First-principles data

formula, symmetry, system, method, computed E_g [eV], measured
MgBi2O4, "C2/m, #12", -, HISS, 3.68, -
KNa2BiBr6, R3, "+1.6% biaxial strain in the (0001) plane, other dimensions held", WC, 3.55, -
Ga3NP2, "I-4m2, #119", under uniaxial strain of -1% in the [001] direction, revPBE0, 1.88, -
Cu2ZnI4, "I-42m, #121", under uniaxial strain of -1% in the [100] direction, evGW@r2SCAN, 3.45, "Cu2ZnI4 (I-42m): band gap 3.1 eV (film, optical absorption)"